Computed values

compound, case, theory, volume [Å³ per atom], experiment
fluorite-type CoSi2, -1.5% (111) biaxial strain, PBEsol, 12.3, unstrained CoSi2 (Fm-3m): volume = 12.87 Å³/atom (diffraction)